crystal, space group, functional, mean atomic volume [Å^3/atom], measured
Yb2CdS4, Fd-3m, BLYP, 26.5, volume 24.24 Å³/atom (diffraction)
EuF3, Pnma, vdW-DF-cx, 12.7, volume 12.74 Å³/atom (diffraction)
NdB6, Pm-3m, r2SCAN+D3, 9.9, volume 10.05 Å³/atom (diffraction)
fluorite thorium dioxide, -, "PET-OMat (a learned potential that was trained on PBE), at its own relaxed structure and not DFT's", 14.8, volume 14.57 Å³/atom (diffraction)
Ba2Cu3O4Cl2, I4/mmm, r2SCAN0, 19.2, volume 19.10 Å³/atom (diffraction)
hexagonal YAlO3, P63/mmc, B3LYP, 12.0, volume 12.34 Å³/atom (diffraction)
β-potassium hexafluoroaluminate, -, HSE06+D3, 14.8, -
TiBi12O20, "I23, #197", HSE06+D3, 15.4, "volume 16.09 Å³/atom (293 K, diffraction)"